{"compound": "In4SeS", "space_group": "R-3m", "method": "OFR2", "DOS within ~0.4 eV of EF [states/eV per atom]": 0.332}
{"compound": "PbVO3", "space_group": "Pnma", "system": "on the lattice of CaVO3", "method": "GGA-PBEsol", "remark": "doubtful", "DOS within ~0.4 eV of EF [states/eV per atom]": 0.348}
{"compound": "SnTiSe4", "space_group": "P-42c", "system": "at 4.5 GPa", "method": "OFR2", "DOS within ~0.4 eV of EF [states/eV per atom]": 0.215}
{"compound": "Fe2Ti3O8", "space_group": "C2/m", "method": "r²SCAN", "DOS within ~0.4 eV of EF [states/eV per atom]": 0.213, "spin polarization P close to the Fermi level [%]": -85.27, "highest spin moment of any atom [μB]": 3.695}
{"compound": "Fe3Pt2PdNi6", "space_group": "Pmm2", "method": "LDA", "DOS within ~0.4 eV of EF [states/eV per atom]": 1.075, "spin polarization P close to the Fermi level [%]": -54.66, "highest spin moment of any atom [μB]": 2.864}
{"compound": "HfVNi4", "space_group": "Pmmn", "system": "at the lattice parameters of VMoNi4", "method": "LDA", "DOS within ~0.4 eV of EF [states/eV per atom]": 0.795}
{"compound": "La4In5O13", "space_group": "Pbam", "method": "r2SCAN+D4", "DOS within ~0.4 eV of EF [states/eV per atom]": 0.103}
{"compound": "Be2Ag4SiGeTe8", "space_group": "Amm2", "method": "LDA", "DOS within ~0.4 eV of EF [states/eV per atom]": 0.260}
{"compound": "Ba2Ir2Al7Tl", "space_group": "P2/m", "method": "mBEEF", "remark": "doubtful", "DOS within ~0.4 eV of EF [states/eV per atom]": 0.314}
{"compound": "PtNi", "space_group": "R-3m", "system": "spins ferromagnetic", "method": "GGA-PBEsol", "DOS within ~0.4 eV of EF [states/eV per atom]": 1.428, "spin polarization P close to the Fermi level [%]": -48.59, "highest spin moment of any atom [μB]": 0.747, "measured": "Ni0.5Pt0.5 (alloy, Fm-3m): ordered moment = 0.28 μB (for Ni, magnetic diffuse neutron scattering)"}
{"compound": "Sc8AsPBi6", "space_group": "Immm", "system": "ε_biax = +1% in the (100) plane, all other strains zero", "method": "BEEF-vdW", "DOS within ~0.4 eV of EF [states/eV per atom]": 0.316, "elastic strain energy [meV atom⁻¹]": 2.147, "mean in-plane stress σ∥ (positive = tensile) [GPa]": 1.341}
{"compound": "CuSbF6", "space_group": "P3m1", "method": "rev-vdW-DF2", "DOS within ~0.4 eV of EF [states/eV per atom]": 0.253, "spin polarization P close to the Fermi level [%]": -37.50, "highest spin moment of any atom [μB]": 0.659}